- LiSrSb (space group Pnma, no. 62): r²SCAN+rVV10 cell volume per atom 27 A^3/atom [measured: volume = 27.29 Å³/atom (diffraction)]
- HgSbO₃ (space group P4₁2₁2, no. 92), temperature: 300: DFT-r2SCAN r2SCAN-BTE phonon thermal conductivity at 300 K, maximised over all directions 1.44 W m-1 K-1, directionally averaged lattice thermal conductivity κ_l at 300 K for a monoisotopic composition (Peierls–Boltzmann equation, r2SCAN) 1.18 W m-1 K-1, proportion of heat-carrying phonon scattering due to four-phonon interactions in an r2SCAN BTE calculation at 300 K 14.2 %, mean free path above which phonons carry half of the heat at 300 K (Boltzmann transport, r²SCAN) 2.6 nm, lattice contribution to the thermal conductivity along a at 300 K (Boltzmann transport, r2SCAN functional) 1.05 W m-1 K-1, κ_L along b at 300 K (r2SCAN, phonon BTE) 1.05 W m-1 K-1
- Sr₂Sn (space group Pnma, no. 62), temperature: 600, bands: hse06, carriers: electrons, doping: 19: perturbation theory (r²SCAN) high-frequency dielectric constant ε_∞ used in the AMSET calculation 13.4
- Cd₂SeS (space group I4̄2d, no. 122): DFT-r2SCAN E_form -0.8 eV/atom
- NaBi₃S₅ (space group P1̄, no. 2): HSEsol calculated smallest direct gap 1.93 eV, mass density 5.78 g/cc, formation energy with respect to competing phases 22 meV per atom
- RbTlO2 (space group R-3m): DFT-r2SCAN net spin moment 0.0 Bohr magnetons per atom
- Li₂O (space group Pn3̄m, no. 224): DFT-r2SCAN cell volume per atom 12 A^3/atom [measured: Li2O (Fm-3m): volume = 8.19 Å³/atom (diffraction)]
- MgZnWO₄F₂ (space group P2/c, no. 13): r²SCANh cell volume per atom 11 A^3/atom
- Ti₄TaN₃ (space group R3̄m, no. 166): DFT-r2SCAN shear modulus of elasticity 110 GPa, Young's modulus (Y) 286 GPa
- Ba₃La₂Ge₂Se₄ (space group R3̄m, no. 166): DFT-PBEsol net spin moment 0.0 Bohr magnetons per atom
- CuPdO₂ (space group Pmmm, no. 47): r²SCAN, with independent particles film extinction coefficient at 248 nm 1.00, thin-film refractive index (n) at λ = 248 nm 2.30
- Fe₂IrH₆ (space group P2₁/c, no. 14): DFT-r2SCAN net spin moment 0.0 Bohr magnetons per atom
- Sr₃LuBi₃ (space group Pnma, no. 62): strained cells' levels (r²SCAN, without spin-orbit coupling) conduction-band deformation potential 2.6 eV
- Ca₄(O₂)F₆ (space group Cmmm, no. 65): DFT-HSE06 calculated band-gap energy 4.4 eV
- MgBe4Te4S (space group R3m): r²SCAN+rVV10 net spin moment 0.0 Bohr magnetons per atom
- CuPd₃O₄ (space group Cmmm, no. 65): r²SCAN+U net spin moment 0.0 Bohr magnetons per atom